When zinc rhodate (Fd-3m) (-2% biaxial strain in the (001) plane) is calculated with DFT (PBE), the density is 7.089 g/cm³, the mean distance to the nearest neighbour is 2.024 Å, the shortest distance from Rh to its first shell of neighbours is 2.052 Å, the longest distance from Rh to its first shell of neighbours is 2.065 Å and the strain normal to the (001) plane is 2.221 %. We ran DFT (PBE) on ordered Zr0.5Hf0.5O2 (P-4m2) and found that its density is 8.113 g/cm³, its mean distance to the nearest neighbour is 2.072 Å, its lattice constant a is 3.605 Å, its lattice constant c is 5.255 Å and its mean distance from the Hf site to its 4 nearest neighbours is 2.067 Å. We ran DFT (PBEsol) on β-MgPd3 and found that its density is 9.581 g/cm³, its mean distance to the nearest neighbour is 2.761 Å, its lattice constant a is 3.905 Å and its mean distance from the Pd site to its 12 nearest neighbours is 2.761 Å. When PrSc3B4O12 (R32) is calculated with DFT (PBEsol), the density is 3.871 g/cm³, the mean distance to the nearest neighbour is 1.535 Å, the lattice constant a is 9.803 Å, the lattice constant c is 7.901 Å and the mean distance from the Pr site to its 6 nearest neighbours is 2.430 Å. When CoNi3Cu8 (Pm-3m) is calculated with DFT (PBE), the density is 7.402 g/cm³, the mean distance to the nearest neighbour is 2.381 Å, the lattice constant a is 5.504 Å and the mean distance from the Cu site to its 4 nearest neighbours is 2.383 Å. When Li4CuFeO4 (P2/m) is calculated with DFT (PBE), the density is 3.634 g/cm³, the mean distance to the nearest neighbour is 1.944 Å, the lattice constant a is 5.380 Å, the lattice constant b is 2.787 Å, the lattice constant c is 6.689 Å and the β of the conventional cell is 105.8 °. When TaVGe2 (R-3m) is calculated with DFT (PBE) (remark: not the ground state), the density is 9.135 g/cm³, the mean distance to the nearest neighbour is 2.554 Å, the lattice constant a is 3.673 Å, the lattice constant c is 17.60 Å and the mean distance from the Ge site to its 6 nearest neighbours is 2.580 Å. When LaIn3 (Pm-3m) is calculated with DFT (PBEsol), the density is 7.755 g/cm³, the mean distance to the nearest neighbour is 3.320 Å, the lattice constant a is 4.695 Å and the mean distance from the La site to its 12 nearest neighbours is 3.320 Å. In the lab, it shows a = 4.739 Å. We ran DFT (r2SCAN) on ordered AlP0.5As0.5 (Ima2) and found that its density is 3.061 g/cm³, its mean distance to the nearest neighbour is 2.397 Å, its lattice constant a is 7.887 Å, its lattice constant b is 7.888 Å and its lattice constant c is 11.15 Å. When Cd2AsI (P3m1) is calculated with DFT (PBE), the density is 4.921 g/cm³, the mean distance to the nearest neighbour is 2.714 Å, the lattice constant a is 4.570 Å, the lattice constant c is 7.960 Å and the mean distance from the I site to its 4 nearest neighbours is 3.223 Å. When NaCu3O2 (R-3m) is calculated with DFT (PBEsol), the density is 4.753 g/cm³, the mean distance to the nearest neighbour is 1.882 Å and the lattice constant a is 5.992 Å. When Hf4Ti3C3N4 (I4mm) is calculated with DFT (PBE), the density is 9.996 g/cm³, the mean distance to the nearest neighbour is 2.174 Å, the lattice constant a is 3.185 Å, the lattice constant c is 31.09 Å and the mean distance from the Ti site to its 6 nearest neighbours is 2.232 Å. When MgCd2NiO4 (P3m1) is calculated with DFT (r2SCAN), the density is 5.597 g/cm³, the mean distance to the nearest neighbour is 2.027 Å, the lattice constant a is 3.415 Å, the lattice constant c is 10.92 Å and the mean distance from the Ni site to its 4 nearest neighbours is 1.987 Å. We ran DFT (r2SCAN) on ordered Ge0.2Sn0.8S0.4Te0.6 (I4mm) and found that its density is 5.697 g/cm³, its mean distance to the nearest neighbour is 2.795 Å, its lattice constant a is 4.332 Å, its lattice constant c is 30.89 Å and its mean distance from the Ge site to its 5 nearest neighbours is 2.958 Å. We ran DFT-LDA on ordered Zr0.5Ti0.5N (P4/mmm) and found that its density is 6.617 g/cm³, its mean distance to the nearest neighbour is 2.181 Å, its lattice constant a is 3.100 Å, its lattice constant c is 4.363 Å and its shortest distance from Ti to another atom is 2.181 Å. When Na2OsCl3Br3 (Fmm2) is calculated with DFT (PBEsol), the density is 3.930 g/cm³, the mean distance to the nearest neighbour is 2.509 Å, the lattice constant a is 9.762 Å, the lattice constant b is 9.777 Å, the lattice constant c is 10.31 Å and the mean distance from the Na site to its 12 nearest neighbours is 3.517 Å. When Hf3NbN4 (C2/m) (C2/m order with 46% unlike pairs) is calculated with DFT (PBE), the density is 12.37 g/cm³, the mean distance to the nearest neighbour is 2.229 Å, the lattice constant a is 11.07 Å, the lattice constant b is 6.416 Å, the lattice constant c is 5.501 Å and the β of the conventional cell is 109.9 °. When Pb (Im-3m) is calculated with DFT (PBE), the density is 10.76 g/cm³, the mean distance to the nearest neighbour is 3.463 Å, the lattice constant a is 3.999 Å and the mean distance from the Pb site to its 8 nearest neighbours is 3.463 Å. When Pb (Fm-3m) is measured, the density is 11340 kg/m³, or 11.34 g/cm³ (sheet). We ran DFT (r2SCAN) on LaGa6 (Pm-3m) and found that its density is 4.702 g/cm³, its mean distance to the nearest neighbour is 2.549 Å, its lattice constant a is 5.816 Å and its mean distance from the Ga site to its 5 nearest neighbours is 2.463 Å. We ran DFT (r2SCAN) on ScGaNb2O8 (C222) and found that its density is 4.644 g/cm³, its mean distance to the nearest neighbour is 1.956 Å, its lattice constant a is 5.459 Å, its lattice constant b is 10.29 Å, its lattice constant c is 5.457 Å and its mean distance from the Ga site to its 6 nearest neighbours is 2.044 Å. When hexagonal calcium dihydride is calculated with DFT (PBEsol), the density is 2.175 g/cm³, the mean distance to the nearest neighbour is 2.302 Å, the lattice constant a is 3.781 Å, the lattice constant c is 5.192 Å and the shortest distance from Ca to another atom is 2.183 Å. As measured, CaH2 (Pnma) has a density of 1.9 g/cm³ (298 K). We ran DFT-LDA on ordered BaGeSe1.5Te1.5 (Cm) and found that its density is 5.959 g/cm³, its mean distance to the nearest neighbour is 2.740 Å, its lattice constant a is 15.84 Å, its lattice constant b is 4.169 Å, its lattice constant c is 8.782 Å and its β of the conventional cell is 92.37 °. When ordered HfTa0.5Nb0.5C2 (Imma) (Imma order with 62% unlike pairs) is calculated with DFT (PBE), the density is 11.91 g/cm³, the mean distance to the nearest neighbour is 2.264 Å, the lattice constant a is 6.440 Å, the lattice constant b is 9.117 Å and the lattice constant c is 6.448 Å. We ran DFT (PBEsol) on Ti3Bi (P63/mmc) and found that its density is 8.137 g/cm³, its mean distance to the nearest neighbour is 2.849 Å, its lattice constant a is 5.909 Å, its lattice constant c is 4.759 Å and its mean distance from the Bi site to its 12 nearest neighbours is 2.966 Å. When SnCdSeTe (P4mm) is calculated with DFT (PBEsol), the density is 6.810 g/cm³, the mean distance to the nearest neighbour is 2.863 Å, the lattice constant a is 4.169 Å, the lattice constant c is 6.142 Å and the mean distance from the Cd site to its first shell of neighbours is 2.765 Å. When AgAuCl2 (P3m1) is calculated with PBE+D3(BJ), the density is 6.674 g/cm³, the mean distance to the nearest neighbour is 2.616 Å, the lattice constant a is 4.031 Å, the lattice constant c is 13.29 Å and the mean distance from the Cl site to its 4 nearest neighbours is 2.676 Å. When Au2PtSn (Fm-3m) is calculated with DFT (PBEsol), the density is 16.59 g/cm³, the mean distance to the nearest neighbour is 2.844 Å, the lattice constant a is 6.568 Å and the mean distance from the Pt site to its 8 nearest neighbours is 2.844 Å. We ran DFT (PBEsol) on Sr2PbTiO6 (P4/mmm) and found that its density is 6.480 g/cm³, its mean distance to the nearest neighbour is 2.140 Å, its lattice constant a is 4.078 Å, its lattice constant c is 8.109 Å and its mean distance from the Pb site to its 6 nearest neighbours is 2.082 Å. We ran DFT (PBE) on NbSiC2 (P3m1) and found that its density is 4.849 g/cm³, its mean distance to the nearest neighbour is 1.967 Å, its lattice constant a is 3.213 Å, its lattice constant c is 16.67 Å and its mean distance from the Nb site to its 4 nearest neighbours is 2.088 Å. We ran DFT (PBEsol) on Ca3AlNbO7 (I4mm) and found that its density is 4.021 g/cm³, its mean distance to the nearest neighbour is 2.006 Å, its lattice constant a is 3.836 Å, its lattice constant c is 19.76 Å and its mean distance from the Ca site to its first shell of neighbours is 2.565 Å. We ran DFT (PBE) on Cu3AsS4 (P-43m) and found that its density is 3.462 g/cm³, its mean distance to the nearest neighbour is 2.287 Å, its lattice constant a is 5.737 Å and its mean distance from the As site to its 4 nearest neighbours is 2.215 Å. As measured, Cu3AsS4 (enargite, Pmn21) has a density of 4.45 g/cm³. When Ag2Nb2O3Se3 (R3) (at 16 GPa) is calculated with DFT (PBE), the density is 7.397 g/cm³, the mean distance to the nearest neighbour is 2.197 Å, the shortest distance from Nb to its first shell of neighbours is 1.920 Å, the longest distance from Nb to its first shell of neighbours is 1.921 Å and the change in volume is -15.72 %.